Formula & Symmetry & Case & experiment & Method & Remark & Result \\
\hline
chalcopyrite AgInSe2 & I-42d, No. 122 & - & highest zone-centre phonon 219 cm⁻¹ (single crystal, polarised far-infrared reflectivity at room temperature) & r2SCAN+D4 & without LO-TO splitting & top zone-centre optical mode 211 cm-1 \\
monoclinic Ru2CoNi & P2/m, No. 10 & - & - & DFT-PBEsol & - & mean Ru-site bond distance (CN = 12) 2.569 Å \\
tetragonal Sr2ZrTiO6 & I4/m, No. 87 & uniaxially strained by -1.5% along [110] & - & hybrid DFT (HSE06) & - & theoretical smallest direct gap 4.197 eV \\
trigonal In6SbAs2P3 & P31m, No. 157 & biaxially strained by +2% in the (0001) plane, cell otherwise fixed & - & PET-MAD-S 1.6 (machine-learned potential) & - & total energy per atom referenced to zero strain 9.055 meV atom⁻¹; average in-plane stress (tensile positive) 2.496 GPa \\
hexagonal BaI2 & P-62m, No. 189 & - & BaI2 (Pnma): volume 42.18 Å³/atom (diffraction) & DFT-PBE & - & cell volume per atom 44 A^3/atom \\
Li2LaIn & Fm-3m & - & - & DFT-PBE & - & unit-cell parameter a 7.129 Å; crystallographic density Dx 4.906 g/cc; average distance from each atom to its closest neighbor 3.087 Å \\
CuAu-I ordered InGaAs2 & - & +1.5% (001) biaxial strain & - & revPBE & - & cell volume per atom 28 A^3/atom \\
tetragonal Sr2TiSnO6 & P4/m, No. 83 & biaxially strained by -2.25% in the (110) plane, cell otherwise fixed & - & DFT-PBE & - & theoretical bandgap 2.7 eV \\
CoAgInSb & Pmn21 & - & - & r2SCAN+rVV10 & doubtful: it includes the strain energy of another functional's geometry & formation energy 0.1 eV atom⁻¹ \\
MgPbO2 & P4mm & - & - & PBE+D3(BJ) & doubtful & directionally averaged hole effective mass (harmonic mean) 1.002 m0 \\
cubic BAs & F-43m & +2.25% shear strain between [001] and [110] & unstrained BAs (zinc blende, F-43m): highest zone-centre phonon 698 cm⁻¹ (single crystal, 294 K, Raman spectroscopy) & GFN1-xTB (tight binding) & without LO-TO splitting & top zone-centre optical mode 714 cm-1 \\
orthorhombic Fe3NiB2 & Fmm2, No. 42 & uniaxially strained by -3% along [001] & - & DFT-PBEsol & - & cell volume per atom 9 A^3/atom \\
trigonal MoSeTe & P-3m1, No. 164 & - & - & PBE+rVV10L & - & cell volume per atom 23 A^3/atom \\
tetragonal RbCuMnS2 & I-4m2, No. 119 & -1% (100) biaxial strain & - & DFT-PBEsol & - & theoretical bandgap 1.2 eV \\
monoclinic Sr2HfRuO6 & C2/m, No. 12 & - & - & DFT-PBE & doubtful & max. atomic spin moment ms 1.401 μB \\
tetragonal TiTaN2 & P4/mmm, No. 123 & +3% (001) biaxial strain & - & PET-OMat-S (machine-learned potential) & - & total energy per atom referenced to zero strain 35.20 meV atom⁻¹; average in-plane stress (tensile positive) 16.98 GPa \\
In3PSb2 & Imm2 & +1.5% uniaxial strain along [100], other dimensions held & - & revPBE+D3 & - & theoretical bandgap 0.0 eV \\
Hf2ZrGeO8 & Pmm2 & - & - & DFT-PBE & - & theoretical smallest direct gap 0.951 eV \\
AlB2-type NbB2 & P6/mmm & - & - & PET-OMAD-S (machine-learned potential) & - & cell volume per atom 9 A^3/atom \\
hexagonal TiMoN2 & P-6m2, No. 187 & +2% (0001) biaxial strain & - & DFT-PBEsol & - & DOS within ~0.2 eV of EF 0.389 states/eV per atom; average vF 1.963 10⁵ m/s; total energy per atom referenced to zero strain 17.51 meV atom⁻¹; average in-plane stress (tensile positive) 14.04 GPa \\
rock-salt AlN & - & at p = 10 GPa & AlN (P63mc) at ambient pressure: shear modulus 127 GPa (ceramic, hot pressed, 1% porosity), Young's modulus 340 GPa & MACE-MPA-0+D3(BJ) (machine-learned potential) & - & Voigt–Reuss–Hill shear modulus 283.7 GPa; E_VRH 648.2 GPa; enthalpy relative to the wurtzite phase -44.01 meV atom⁻¹ \\
trigonal AlGaN2 & P3m1, No. 156 & uniaxially strained by -1% along [1-100] & - & DFT-PBE & - & cell volume per atom 11 A^3/atom \\
monoclinic Ge2Sc2S2Te3 & Cm, No. 8 & - & - & DFT-PBE & doubtful & directionally averaged hole effective mass (harmonic mean) 0.398 m0 \\
orthorhombic Ti2TaRu3 & Cmmm, No. 65 & - & - & DFT-PBEsol & - & formation energy -0.6 eV atom⁻¹ \\
rhombohedral RuMn3Te8 & R-3, No. 148 & - & - & DFT-PBEsol & - & cell volume per atom 21 A^3/atom \\
rhombohedral Al5PAs4 & R3m, No. 160 & - & - & PET-OMat-S (machine-learned potential) & - & incompressibility 70 GPa \\
orthorhombic CsNC & Amm2, No. 38 & constrained to the CsNO lattice & - & DFT-PBEsol & - & lowest Γ-point phonon frequency excluding acoustic modes (imaginary reported as negative) 127.3 cm-1 \\
tetragonal KMgSb & P4/nmm, No. 129 & - & - & DFT-PBEsol & - & formation energy -0.6 eV atom⁻¹ \\
orthorhombic HfZrTi2Se8 & C222, No. 21 & - & - & PBE0 & - & theoretical smallest direct gap 0.743 eV \\
MgCdSe2 & P3m1 & +0.75% biaxial strain in the (11-20) plane & - & PET-OMat-S (machine-learned potential) & - & cell volume per atom 29 A^3/atom \\
trigonal Hg2SeTe & P3m1, No. 156 & - & - & DFT-PBE & - & relative energy E_rel (reference: P-4m2 structure) 9.80 meV atom⁻¹ \\
monoclinic LuYSi2O7 & C2/c, No. 15 & - & - & SevenNet-l3i5 (machine-learned potential) & - & cell volume per atom 13 A^3/atom \\